Computed values

Cd1 Pb5 S6 (space group Cmm2), same cell size and shape as CdSn5S6 by HSE06@PBE → calculated direct gap Eg,dir 0.878 eV
In3SbAs2 (space group P3m1) by SevenNet-l3i5 (machine-learned potential) → volume per atom 32.0 Å^3/atom
ordered MoSe1.25Te0.75 (space group Pm), -1.5% equibiaxial strain in (001) by HSE06 → calculated E_gap 1.13 eV
Nb3Mo5 (space group C2/m) by PBEsol → volume per atom 16.0 Å^3/atom
CsCl-type NiMn by SCAN (remark: doubtful: it includes the strain energy of another functional's geometry) → formation energy -0.13 eV per atom
Pt1 S4 Sn1 (space group P2/m), -0.75% equibiaxial strain in (001) by PBE+D3(BJ) → longest Sn–neighbour distance in the first coordination sphere 2.575 Å, lattice strain perpendicular to the (001) planes 0.326 %
Mo1 S2 Te2 W1 (space group P3m1) by r2SCAN+rVV10 → calculated direct gap Eg,dir 1.422 eV
ordered InSe0.75S0.25 (space group P3m1), uniaxial [1-100] strain of +0.5% by MACE-MPA-0+D3(BJ) (machine-learned potential) → energy difference ΔE with respect to the unstrained lattice 0.135 meV per atom, tension-positive uniaxial stress 0.293 GPa
Al3 Ga2 N6 Y1 (space group P3m1), +2% equibiaxial strain in (11-20) by HSE06@PBE → calculated direct gap Eg,dir 3.002 eV
ordered W0.5Mo0.5Se2 (space group P-6m2), applied [1-100]–[11-20] shear of +3.6% by GW (G₀W₀@PBEsol) → calculated direct gap Eg,dir 1.762 eV [observed: unstrained W0.5Mo0.5Se2 (alloy, P63/mmc): smallest direct gap 1.56 eV (optical absorption at room temperature)]
sodium germanate (space group Cmc2_1), -3% equibiaxial strain in (001) by HSE06@PBE → calculated direct gap Eg,dir 5.275 eV
PbSn3S4 (space group R-3m), at 6 GPa by PBE → volume per atom 23.2 Å^3/atom
Cr1 Hf1 N2 (space group Pmm2) by PET-OMat-S (machine-learned potential) → lowest zone-centre optic mode frequency (negative when imaginary) 195.4 cm⁻¹
Ag4 Cl3 F1 (space group P4/mmm), -0.5% equibiaxial strain in (110) by PBEsol → harmonic mean of the directional hole effective masses 0.649 m₀, energy difference ΔE with respect to the unstrained lattice 0.280 meV per atom, mean in-plane stress σ∥ (positive = tensile) -0.374 GPa
Ag4InBi (space group P-6m2) by PBEsol → volume per atom 20.2 Å^3/atom
AgCuAl3 (space group P2/m), -0.5% uniaxial strain along [100] by PET-OMat-S (machine-learned potential) → energy difference ΔE with respect to the unstrained lattice 0.165 meV per atom, tension-positive uniaxial stress -0.538 GPa
ordered GaTe0.5Se0.5, 2D slab by PBEsol (remark: without LO-TO splitting) → top zone-centre optical mode 297 cm⁻¹
B1 hafnium nitride by PBEsol → density 14.12 g/cm3, mean distance to the closest neighbouring atom 2.245 Å, lattice parameter along the a axis 4.490 Å, average distance from the Hf site to its 6 nearest neighbors 2.245 Å [observed: density 13.8 g/cm³ (NaCl type, X-ray density), a = 4.52 Å (experimental value quoted from Structure Reports)]
wurtzite GaSb (space group P63mc) by PBEsol → lattice parameter along the a axis 4.308 Å, unit cell dimension c 7.098 Å, density 5.576 g/cm3, mean distance to the closest neighbouring atom 2.643 Å, shortest Sb–neighbor distance in the first coordination shell 2.643 Å, longest Sb–neighbour distance in the first coordination sphere 2.655 Å [observed: GaSb (F-43m): density 5.6137 g/cm³ (single crystal, 298 K)]
Pd (space group Fm-3m), -2% biaxial strain in the (110) plane by revPBE → density of electronic states g(E) within roughly 0.2 eV on either side of the Fermi level 2.003 states/eV per atom, mean magnitude of the group velocity on the Fermi surface 3.098 10⁵ m/s
Ge6 Si5 Sn1 (space group P3m1) by PET-OMat-S (machine-learned potential) (remark: without LO-TO splitting) → top zone-centre optical mode 385 cm⁻¹
S2 Sb2 Te1 (space group I4/mmm), at a pressure of 3 GPa by TPSS → calculated E_gap 0.00 eV
Bi1 Cu2 S4 Sb1 (space group P2_1/m), +2.4% strain along the [010] axis, no transverse cell relaxation by PET-OMat-S+D3(BJ) (machine-learned potential) → energy difference ΔE with respect to the unstrained lattice 3.667 meV per atom, tension-positive uniaxial stress 2.293 GPa
CdZnHg2Te4 (space group P-42m) by LDA → lowest zone-centre optic mode frequency (negative when imaginary) 20.45 cm⁻¹